Experimentally, YN (Fm-3m) has a smallest direct gap of 1.45 eV (powder, optical absorption edge). We ran GW (G0W0 from PBE) on rock-salt yttrium nitride (Fm-3m, No. 225) and found that its theoretical minimum direct band gap is 0.977 eV. Experimentally, ZrO2 (monoclinic, P21/c) has a smallest direct gap of 5.3 eV (electron energy loss spectroscopy). When cotunnite-type zirconia (Pnma, No. 62) is calculated with HSE06@PBE, the theoretical minimum direct band gap is 4.776 eV. When SnTiCd$_2$O$_6$ (R3, No. 146) (-1% biaxial strain in the (0001) plane) is calculated with DFT (PBE), the theoretical minimum direct band gap is 2.453 eV. When a nanosheet of Bi$_2$Sb$_4$Te$_9$ (+2% biaxial strain in its plane) is calculated with DFT (PBE), the theoretical minimum direct band gap is 0.859 eV. Measurements on unstrained AlAs (zinc blende, F-43m) find a smallest direct gap of 2.9 eV (photoresponse of surface barrier contact). We ran AM05 on wurtzite aluminum arsenide (P6$_3$mc, No. 186) (-1% biaxial strain in the (10-10) plane) and found that its theoretical minimum direct band gap is 1.717 eV. We ran PW91 on Al$_2$B$_3$N$_5$ (Cm, No. 8) and found that its theoretical minimum direct band gap is 2.996 eV. We ran HSE06@PBE on Y$_2$ZnSe$_4$ (I-42m, No. 121) and found that its theoretical minimum direct band gap is 2.751 eV. When Zn$_2$SSe (P-4m2, No. 115) is calculated with hybrid DFT (HSE06), the theoretical minimum direct band gap is 2.648 eV. We ran DFT (PBE) on AlIn$_3$Ga$_2$N$_6$ (Amm2, No. 38) and found that its theoretical minimum direct band gap is 1.206 eV. Experiment gives SiC (3C, F-43m) at ambient pressure a smallest direct gap of 6.0 eV (298 K). We ran hybrid DFT (HSE06) on 2H-SiC (P63mc) (at 5 GPa) and found that its theoretical minimum direct band gap is 5.128 eV. We ran DFT (PBEsol) on YSi$_2$NbO$_8$ (I-4, No. 82) and found that its theoretical minimum direct band gap is 2.804 eV. We ran DFT (LDA) on Y$_3$C$_2$Br (P-3m1, No. 164) (remark: doubtful: the gap is so narrow that the bands may be crossed or inverted) and found that its theoretical minimum direct band gap is 0.054 eV. When HgZnTe2 (P3m1) (on the lattice of CdZnTe2) is calculated with DFT (LDA), the theoretical minimum direct band gap is 0.152 eV. We ran GLLB-SC on VAgK$_2$Se$_4$ (Fddd, No. 70) (-3% biaxial strain in the (001) plane) and found that its theoretical minimum direct band gap is 1.734 eV. When Mg3Zn5O8 (Pm) (+1.5% shear strain between [001] and [010]) is calculated with DFT (PBE), the theoretical minimum direct band gap is 1.514 eV. We ran WC on Ti$_3$HfO$_8$ (Cm, No. 8) (-3.6% biaxial strain in the (001) plane) and found that its theoretical minimum direct band gap is 3.246 eV. When In4P3As (I-42m) is calculated with mBJ, the theoretical minimum direct band gap is 1.282 eV. When Sn$_2$Ge$_2$SeTe$_3$ (Cm, No. 8) (-0.75% uniaxial strain along [001]) is calculated with DFT (PBE), the theoretical minimum direct band gap is 0.438 eV. We ran hybrid DFT (HSE06) on GeTi$_3$O$_8$ (P312, No. 149) (-3% uniaxial strain along [0001]) and found that its theoretical minimum direct band gap is 5.244 eV. Experimentally, SnSe2 (P-3m1) has a smallest direct gap of 1.62 eV (CdI2 type, single crystal, 300 K, forbidden direct transitions, optical absorption edge). When 1T-tin diselenide (P-3m1, No. 164) is calculated with DFT (LDA), the theoretical minimum direct band gap is 0.637 eV. Experiment gives Mo0.5W0.5S2 (alloy, P63/mmc) a smallest direct gap of 1.86 eV (300 K, A exciton transition energy, exciton binding not added). When MoWS$_4$ (Pmma, No. 51) is calculated with r2SCAN+rVV10, the theoretical minimum direct band gap is 1.683 eV. When Be3CS (P3m1) (-2.4% biaxial strain in the (0001) plane) is calculated with HSE06@PBE, the theoretical minimum direct band gap is 3.081 eV. Experiment gives Ga2O3 (R-3c) a smallest direct gap of 5.3 eV (α (corundum)). We ran HSE06@PBE on alpha-gallium oxide (R-3c, No. 167) and found that its theoretical minimum direct band gap is 4.601 eV. When SnGeBi$_2$Te$_5$ (R3m, No. 160) is calculated with DFT (r2SCAN), the theoretical minimum direct band gap is 0.397 eV.